Computed values

Ba4SbTe2I in I4/mmm by DD-PBE0 -> computed energy band gap 1.32 eV
CoRuFe16 in C2/m by PBEsol -> mean density of states in a window of roughly ±0.4 eV centred on EF 1.601 states/eV per atom
Ba2YInAg2S2Se4 in C2/m, +1.5% uniaxial strain along [100] by r2SCAN -> me* 0.25 mₑ
SnSe in I4/mmm, at the lattice parameters of PbSe by LDA -> median optical transition energy 2.029 eV
YTiCl6 in Fm-3m by PBEsol -> mean atomic volume 30.9 Å3/atom
SrBi2S4 in R3m by rev-vdW-DF2 -> ΔEf -0.81 eV per atom
MoCl6 in P-31m, at a pressure of 0.5 GPa by LDA -> hole effective mass (harmonic mean over directions) 2.165 mₑ
Li3BiO4 in I-43m by SevenNet-0 (machine-learned potential) -> Voigt–Reuss–Hill shear modulus 35.82 GPa, Young's modulus E in the Hill approximation 93.09 GPa, C11 103.1 GPa, C12 64.61 GPa, C44 54.26 GPa, Hill-averaged Poisson ratio 0.300
MgHg4Zn3Se8 in P3m1 by PBEsol -> ΔEf -0.47 eV per atom
RaAgSH in P4/nmm by rSCAN -> mean atomic volume 22.3 Å3/atom
K4Li2AlGaP4 in I222, at a pressure of 6 GPa by HSE06 -> computed min. direct gap 2.818 eV, hole effective mass (harmonic mean over directions) 0.902 mₑ
B1 HfN by PBEsol -> ΔEf -1.96 eV per atom [lab value: formation enthalpy -88.2 kcal/mol (B1, 298 K)]
Zr2FeAl3 in P6_3/mmc by LDA (remark: not the ground state) -> mean density of states in a window of roughly ±0.4 eV centred on EF 0.967 states/eV per atom
CsSrH3 in Pm-3m, at the lattice parameters of CsCaH3 by PBEsol -> hole effective mass (harmonic mean over directions) 0.574 mₑ
CrPt6Al in P4/mmm, on the lattice of CrPt6In by PBEsol -> net magnetic moment μ 0.32 μB per atom
Y6Rh2Al5GaGe4 in Amm2 by r²SCAN+D3(BJ) -> mean density of states in a window of roughly ±0.4 eV centred on EF 0.277 states/eV per atom
C14H22CuN4 in P-1 by LDA -> max. atomic spin moment ms 0.483 μ_B
AgAlSe2 in P-4m2, +1.5% biaxial strain parallel to (001) by r²SCAN+D3(BJ) -> mean atomic volume 24.5 Å3/atom [lab value: unstrained AgAlSe2 (I-42d): volume 23.83 Å³/atom (diffraction)]
Mg3Cd2Zn3O8 in Cm by SevenNet-0 (machine-learned potential) -> lowest zone-centre optic mode frequency (negative when imaginary) 50.81 cm⁻¹
Na2ThP2 in P-3m1 by HSEsol -> computed energy band gap 1.89 eV
2H-YCuO2 in P63/mmc, +2.4% biaxial strain in the (10-10) plane, other dimensions held by r2SCAN (remark: doubtful) -> hole effective mass (harmonic mean over directions) 4.305 mₑ
Li8Pb in I4/mmm by PET-OMat-S (machine-learned potential) -> ΔEf -0.14 eV per atom
Zr2CoNiSi2 in C2/m, -0.75% axial strain in the [100] direction by r2SCAN -> mean density of states in a window of roughly ±0.2 eV centred on EF 0.525 states/eV per atom, strain energy Es 0.730 meV atom⁻¹, uniaxial stress (tension positive) -2.214 GPa
Nb4CrCuB4 in P4/m by MACE-MPA-0 (machine-learned potential) -> mean atomic volume 11.5 Å3/atom